Computed values

Q: What does r²SCAN give for α-MgPd$_{3}$ (I4/mmm)?
A: The volume is 15 Å³/atom.

Q: What does r2SCAN+rVV10 give for cubic SrCaPt (F-43m)?
A: The volume is 30 Å³/atom.

Task: estimate the r²SCAN result for Ni3RhAs3Te2 (R3m).
Answer: volume 18 Å³/atom

Q: What does r²SCAN give for tetragonal RaAl$_{2}$Ge$_{2}$ (I4/mmm)?
A: The volume is 25 Å³/atom.

Q: What does r2SCAN+rVV10 give for orthorhombic Rb$_{2}$BiCl$_{4}$F (Cmcm)?
A: The volume is 31 Å³/atom.

Task: estimate the r2SCAN+U result for rhombohedral lanthanum nickel manganese oxide (R-3).
Answer: volume 12 Å³/atom

Q: What does r²SCAN give for monoclinic Na$_{3}$BS$_{3}$ (sodium orthothioborate) (C2/c)?
A: The volume is 20 Å³/atom.
When it is measured, the volume is 20.90 Å³/atom (diffraction).

Task: estimate the r²SCAN result for LaIrGe2 (Cmcm).
Answer: volume 21 Å³/atom

Q: What does GGA-PBEsol give for orthorhombic BiOF (bismuth oxide fluoride) (Fddd)?
A: The volume is 15 Å³/atom.
In experiments on BiOF (P4/nmm), the volume is 14.57 Å³/atom (diffraction).

Q: What does HSE06+D3 give for rhombohedral YOAt (R-3m)?
A: The volume is 23 Å³/atom.

Task: estimate the r²SCAN result for Cd2P2O7 (P41212).
Answer: volume 12 Å³/atom
In the lab, Cd2P2O7 (P-1) shows a volume of 12.12 Å³/atom (292 K, diffraction).

Q: What does r²SCAN give for hexagonal TbPdAl (P-62m)?
A: The volume is 20 Å³/atom.

Task: estimate the r2SCAN+rVV10 result for KAg2TaS4 (I-42m).
Answer: volume 24 Å³/atom

Q: What does r²SCAN give for inverse spinel Mg2TiO4 (Imma)?
A: The volume is 11 Å³/atom.

Q: What does HSE06+D3 give for InGaS3 (Cmc21)?
A: The volume is 22 Å³/atom.

Q: What does r²SCAN give for SrNi12B6 (R-3m)?
A: The volume is 10 Å³/atom.
When it is measured, the volume is 10.42 Å³/atom (diffraction).